First-principles data

1. CsV4O10 (C2/m): r2SCAN volume 14.3 Å³/atom
2. magnesiochromite (magnesium chromite): r2SCAN+U volume 10.4 Å³/atom [measured: volume 10.33 Å³/atom (diffraction)]
3. MoB2O6 (Pbcm): r2SCAN+U+rVV10 volume 12.4 Å³/atom
4. Cd3Zn7Al4Se15 (P1): r2SCANh volume 24.7 Å³/atom